Computed values

HSE06 predicts that tetragonal Cu2ZnI4 (I-42m) (uniaxial strain ∥ [100]: -1%) has a computed E_gap of 3.07 eV. When Cu2ZnI4 (I-42m) is measured, the band gap is 3.1 eV (film, optical absorption).